SCAN+rVV10 predicts that P on the As site in BaGe2As2 [P4_2mc, No. 105] (12.5% P) has a calculated widest band gap in the vicinity of the Fermi level of 0.399 eV and a calculated occupied-unoccupied gap of 0.399 eV. DD-r2SCANH gives Se on the S site in BaCuAsS4 [I-4, No. 82] (3.12% Se) (remark: doubtful: the k-mesh, or the interpolation on it, may be too coarse) a calculated widest band gap in the vicinity of the Fermi level of 2.366 eV and a calculated occupied-unoccupied gap of 2.366 eV. RS-DDH predicts that V substituting for Te in TeO3 [R-3c] (1 in 8) (remark: doubtful: the run may have ended in a false, metastable or unconverged electronic or spin state) has a calculated widest band gap in the vicinity of the Fermi level of 2.712 eV and a calculated occupied-unoccupied gap of 0.000 eV. Experimentally, undoped TeO3 (R-3c) has an optical gap of 3.1 eV (at an unstated temperature, by diffuse reflectance). PBEsol predicts that H on the F site in BaZnCO3F2 [P6_3/m, No. 176] (1 in 12) has a calculated widest band gap in the vicinity of the Fermi level of 4.353 eV and a calculated occupied-unoccupied gap of 4.353 eV. HISS predicts that SrHgAs2O7 [P-1, No. 2] has a calculated widest band gap in the vicinity of the Fermi level of 4.161 eV and a calculated occupied-unoccupied gap of 4.161 eV. TM predicts that MgSnC2O6 [R-3, No. 148] has a calculated widest band gap in the vicinity of the Fermi level of 3.642 eV and a calculated occupied-unoccupied gap of 3.642 eV. r2SCANh predicts that H on the O site (site 2 of 3) in Ba2WO3F4 [Cc, No. 9] (1 in 12) has a calculated widest band gap in the vicinity of the Fermi level of 3.014 eV, a calculated occupied-unoccupied gap of 2.180 eV, a total spin magnetic moment of the cell of 1 μB and a largest single-site spin moment (m_max) of 0.388 μB. SOGGA11-X predicts that stishovite (silica) [P4_2/mnm, No. 136] has a calculated widest band gap in the vicinity of the Fermi level of 10.29 eV and a calculated occupied-unoccupied gap of 10.29 eV. Measurements on SiO2 (P42/mnm) find an optical gap of 8.75 eV (single crystal, 290 K, optical absorption threshold). r2SCAN+D4 gives a neutral vacancy on the Cd sublattice (next to 3 Se and 1 Te) in Cd3ZnSe2Te2 [R3m, No. 160] (32-atom cell) a calculated widest band gap in the vicinity of the Fermi level of 1.202 eV and a calculated occupied-unoccupied gap of 0.000 eV. HSE06 predicts that a neutral vacancy on the Cs sublattice in cesium tetrachloroplatinate (Cs2PtCl4) [P4/mmm, No. 123] (28-atom cell) has a calculated widest band gap in the vicinity of the Fermi level of 3.244 eV, a calculated occupied-unoccupied gap of 0.000 eV, a total spin magnetic moment of the cell of 1 μB and a largest single-site spin moment (m_max) of 0.145 μB. r2SCAN+D3(BJ) predicts that P on the O site (site 2 of 3) in LaBiAl2O6 [Imm2, No. 44] (16.7% P) has a calculated widest band gap in the vicinity of the Fermi level of 1.190 eV and a calculated occupied-unoccupied gap of 0.000 eV. mBEEF gives In on the Sn site in Li2SnI4 [P-1, No. 2] (1 in 5) a calculated widest band gap in the vicinity of the Fermi level of 1.558 eV and a calculated occupied-unoccupied gap of 0.000 eV. r²SCAN gives β-silicon nitride [P6_3/m, No. 176] a calculated widest band gap in the vicinity of the Fermi level of 4.990 eV and a calculated occupied-unoccupied gap of 4.990 eV. In experiments on Si3N4 (amorphous), the band gap is 5.0 eV (approximate value). vdW-DF2 predicts that stannite Cu2ZnGeTe4 has a calculated widest band gap in the vicinity of the Fermi level of 0.254 eV and a calculated occupied-unoccupied gap of 0.000 eV. r2SCAN0 gives La2NbO5 [I4/m, No. 87] a calculated widest band gap in the vicinity of the Fermi level of 3.627 eV and a calculated occupied-unoccupied gap of 3.627 eV. LDA predicts that In on the Zn site in chalcopyrite zinc silicon nitride (1 in 8) has a calculated widest band gap in the vicinity of the Fermi level of 2.845 eV and a calculated occupied-unoccupied gap of 0.000 eV.